First-principles data

MnVO4 (space group Imma)
functional: r2SCAN+U
maximum magnetic moment on an individual atom: 3.28 Bohr magnetons
volume magnetization μ0M: 0.00 T
energetic preference for ferromagnetism over the lowest-lying alternative ordering: -36 meV per magnetic atom

CrTiO4 (space group P21/c)
functional: r2SCAN+U
maximum magnetic moment on an individual atom: 1.83 Bohr magnetons
volume magnetization μ0M: 0.39 T
abs(P(EF)): 100 %
energetic preference for ferromagnetism over the lowest-lying alternative ordering: 6 meV per magnetic atom

MnRhSb6 (space group C2/m, #12)
functional: r2SCAN meta-GGA
maximum magnetic moment on an individual atom: 3.42 Bohr magnetons
volume magnetization μ0M: 0.00 T
abs(P(EF)): 0.00 %
energetic preference for ferromagnetism over the lowest-lying alternative ordering: -103 meV per magnetic atom

O8Sr2V3 (space group C2/m, #12)
functional: r2SCAN+U
remark: the magnetic order is undecided
maximum magnetic moment on an individual atom: 0.81 Bohr magnetons
volume magnetization μ0M: 0.21 T
energetic preference for ferromagnetism over the lowest-lying alternative ordering: 0.0 meV per magnetic atom

YFeSbO6 (space group C2)
functional: r2SCAN meta-GGA
maximum magnetic moment on an individual atom: 3.13 Bohr magnetons
volume magnetization μ0M: 0.00 T
energetic preference for ferromagnetism over the lowest-lying alternative ordering: -6 meV per magnetic atom

GaCrTeO6 (space group P42nm)
functional: r2SCAN+U
maximum magnetic moment on an individual atom: 2.43 Bohr magnetons
volume magnetization μ0M: 0.00 T
energetic preference for ferromagnetism over the lowest-lying alternative ordering: -2 meV per magnetic atom

O7SrV3 (space group Pmmn, #59)
functional: r2SCAN meta-GGA
maximum magnetic moment on an individual atom: 0.70 Bohr magnetons
volume magnetization μ0M: 0.00 T
energetic preference for ferromagnetism over the lowest-lying alternative ordering: -6 meV per magnetic atom

CoSe4Zr2 (space group C2/m, #12)
functional: r2SCAN meta-GGA
maximum magnetic moment on an individual atom: 1.87 Bohr magnetons
volume magnetization μ0M: 0.00 T
abs(P(EF)): 0.00 %
energetic preference for ferromagnetism over the lowest-lying alternative ordering: -20 meV per magnetic atom

OY3Zr (space group P4/mmm, #123)
functional: r2SCAN+rVV10
maximum magnetic moment on an individual atom: 1.21 Bohr magnetons
volume magnetization μ0M: 0.00 T
abs(P(EF)): 0.00 %
energetic preference for ferromagnetism over the lowest-lying alternative ordering: -119 meV per magnetic atom

Ce2Sb (space group I4/mmm, #139)
functional: r2SCAN meta-GGA
maximum magnetic moment on an individual atom: 1.27 Bohr magnetons
volume magnetization μ0M: 0.40 T
abs(P(EF)): 34 %
energetic preference for ferromagnetism over the lowest-lying alternative ordering: 4 meV per magnetic atom

L21 AlMnRh2
functional: r2SCAN meta-GGA
maximum magnetic moment on an individual atom: 3.88 Bohr magnetons
volume magnetization μ0M: 0.00 T
abs(P(EF)): 0.00 %
energetic preference for ferromagnetism over the lowest-lying alternative ordering: -20 meV per magnetic atom

full-Heusler Co2GaV
functional: r2SCAN meta-GGA
maximum magnetic moment on an individual atom: 1.12 Bohr magnetons
volume magnetization μ0M: 0.50 T
abs(P(EF)): 100 %
energetic preference for ferromagnetism over the lowest-lying alternative ordering: 94 meV per magnetic atom
experiment: saturation moment per atom 0.487 μB (at 4.2 or 5 K)

CoSc4Zn3 (space group P4/mmm, #123)
functional: r2SCAN meta-GGA
maximum magnetic moment on an individual atom: 1.43 Bohr magnetons
volume magnetization μ0M: 0.00 T
abs(P(EF)): 0.00 %
energetic preference for ferromagnetism over the lowest-lying alternative ordering: -5 meV per magnetic atom

LiSr3Tl (space group Pmmn, #59)
functional: r2SCAN+rVV10
remark: the magnetic order is undecided
maximum magnetic moment on an individual atom: 0.03 Bohr magnetons
volume magnetization μ0M: 0.03 T
abs(P(EF)): 14 %

O12VY6 (space group R-3, #148)
functional: r2SCAN meta-GGA
maximum magnetic moment on an individual atom: 0.16 Bohr magnetons
volume magnetization μ0M: 0.05 T
abs(P(EF)): 100 %
energetic preference for ferromagnetism over the lowest-lying alternative ordering: 13 meV per magnetic atom

AgNNi3 (space group Pm-3m, #221)
functional: r2SCAN meta-GGA
maximum magnetic moment on an individual atom: 0.37 Bohr magnetons
volume magnetization μ0M: 0.26 T
abs(P(EF)): 54 %
energetic preference for ferromagnetism over the lowest-lying alternative ordering: 13 meV per magnetic atom

Gd2LiO6Ru (space group P21/c, #14)
functional: r2SCAN meta-GGA
maximum magnetic moment on an individual atom: 6.85 Bohr magnetons
volume magnetization μ0M: 0.00 T
energetic preference for ferromagnetism over the lowest-lying alternative ordering: -14 meV per magnetic atom

CuFe3Pt4 (space group P4/mmm, #123)
functional: r2SCAN meta-GGA
maximum magnetic moment on an individual atom: 3.31 Bohr magnetons
volume magnetization μ0M: 1.15 T
abs(P(EF)): 50 %
energetic preference for ferromagnetism over the lowest-lying alternative ordering: 6 meV per magnetic atom

CsRuSe2 (space group C2/c, #15)
functional: r2SCAN meta-GGA
maximum magnetic moment on an individual atom: 1.15 Bohr magnetons
volume magnetization μ0M: 0.00 T
energetic preference for ferromagnetism over the lowest-lying alternative ordering: -52 meV per magnetic atom

SrMnF4 (space group I41/a)
functional: r2SCAN+U
maximum magnetic moment on an individual atom: 4.17 Bohr magnetons
volume magnetization μ0M: 0.00 T
energetic preference for ferromagnetism over the lowest-lying alternative ordering: -1 meV per magnetic atom

CoGa2Mn (space group P4/mmm, #123)
functional: r2SCAN meta-GGA
maximum magnetic moment on an individual atom: 3.32 Bohr magnetons
volume magnetization μ0M: 0.59 T
abs(P(EF)): 14 %
energetic preference for ferromagnetism over the lowest-lying alternative ordering: 27 meV per magnetic atom
experiment: CoGa2Mn (Fm-3m): saturation moment per atom 0.335 μB (5 K, magnetometry)

Ba6In2O (space group P21/c, #14)
functional: r2SCAN meta-GGA
remark: the magnetic order is undecided
maximum magnetic moment on an individual atom: 0.03 Bohr magnetons
volume magnetization μ0M: 0.02 T
abs(P(EF)): 18 %

double perovskite La2NiO6Os
functional: r2SCAN meta-GGA
maximum magnetic moment on an individual atom: 1.58 Bohr magnetons
volume magnetization μ0M: 0.00 T
energetic preference for ferromagnetism over the lowest-lying alternative ordering: -36 meV per magnetic atom

Fe5Ge2 (space group C2/m, #12)
functional: r2SCAN meta-GGA
maximum magnetic moment on an individual atom: 2.74 Bohr magnetons
volume magnetization μ0M: 1.75 T
abs(P(EF)): 39 %
energetic preference for ferromagnetism over the lowest-lying alternative ordering: 73 meV per magnetic atom

B3Li2Mn3O9 (space group P-1, #2)
functional: r2SCAN+U
maximum magnetic moment on an individual atom: 4.17 Bohr magnetons
volume magnetization μ0M: 0.00 T
energetic preference for ferromagnetism over the lowest-lying alternative ordering: -3 meV per magnetic atom

rhombohedral BiFeO3 (space group R3c)
functional: r2SCAN+U
maximum magnetic moment on an individual atom: 3.90 Bohr magnetons
volume magnetization μ0M: 0.00 T
energetic preference for ferromagnetism over the lowest-lying alternative ordering: -210 meV per magnetic atom
experiment: ordered moment 3.8 μB (for Fe, approximate); BiFeO3 (rhombohedral R3c): saturation magnetisation 0.0149 T (film, 298 K, weak ferromagnetism, maximum field 30 kOe, substrate contribution subtracted, magnetic hysteresis loop)

filled skutterudite As12Fe4La (space group Im-3, #204)
functional: r2SCAN meta-GGA
maximum magnetic moment on an individual atom: 0.37 Bohr magnetons
volume magnetization μ0M: 0.04 T
abs(P(EF)): 97 %
energetic preference for ferromagnetism over the lowest-lying alternative ordering: 4 meV per magnetic atom
experiment: saturation moment per atom 0.00353 μB (filled skutterudite)

GaMoO4 (space group I41md)
functional: r2SCANh
maximum magnetic moment on an individual atom: 0.50 Bohr magnetons
volume magnetization μ0M: 0.00 T
energetic preference for ferromagnetism over the lowest-lying alternative ordering: -16 meV per magnetic atom

AlCo2Hf (space group Fm-3m, #225)
functional: r2SCAN meta-GGA
maximum magnetic moment on an individual atom: 1.18 Bohr magnetons
volume magnetization μ0M: 0.00 T
abs(P(EF)): 0.00 %
energetic preference for ferromagnetism over the lowest-lying alternative ordering: -37 meV per magnetic atom
experiment: saturation moment per atom 0.203 μB (at 4.2 or 5 K)

CuLa4 (space group C2/m, #12)
functional: r2SCAN meta-GGA
maximum magnetic moment on an individual atom: 0.14 Bohr magnetons
volume magnetization μ0M: 0.00 T
abs(P(EF)): 0.00 %
energetic preference for ferromagnetism over the lowest-lying alternative ordering: -12 meV per magnetic atom

Ca6Mg2N (space group Fm-3m)
functional: r2SCAN meta-GGA
remark: the magnetic order is undecided
maximum magnetic moment on an individual atom: 0.02 Bohr magnetons
volume magnetization μ0M: 0.04 T
abs(P(EF)): 17 %

Cr2Fe5Li5O12 (space group C2, #5)
functional: r2SCAN+U
maximum magnetic moment on an individual atom: 3.96 Bohr magnetons
volume magnetization μ0M: 0.00 T
energetic preference for ferromagnetism over the lowest-lying alternative ordering: -53 meV per magnetic atom